Calculated properties

[MACE-MPA-0 (machine-learned potential)] MnAu2 (space group I4/mmm), -1.5% biaxial strain in the (001) plane: volume = 17.0 Å³/atom
[PBE+D3(BJ)] Mo4S2Se3Te3 (space group Pm), +1.5% uniaxial strain along [100]: density of states within about 0.4 eV of the Fermi level = 0.385 states/eV per atom, energy relative to the unstrained cell = 1.894 meV/atom, uniaxial stress, positive in tension = 1.976 GPa
[SCAN] MnFe2Pd3 (space group P4/mmm), +4.5% shear strain between [001] and [100]: magnetic moment = 1.92 μB/atom
[rev-vdW-DF2] Al3B5N8 (space group Pmm2), at 8 GPa: volume = 9.3 Å³/atom
[PBEsol] NaCuO (space group F-43m): volume = 12.1 Å³/atom [experimental value: NaCuO (I4/m): volume 15.31 Å³/atom (diffraction)]
[PBE0@PBE] rock-salt PbTe (space group Fm-3m), -1% biaxial strain in the (110) plane: calculated band gap = 1.54 eV [experimental value: unstrained PbTe (rock salt, Fm-3m): band gap 0.32 eV (300 K, earlier experiment)]
[PBE] Pb2STe (space group Pm): calculated smallest direct gap = 0.623 eV
[PBE+U] Sr2TiMoO6 (space group P4/mmm): density of states within about 0.2 eV of the Fermi level = 0.216 states/eV per atom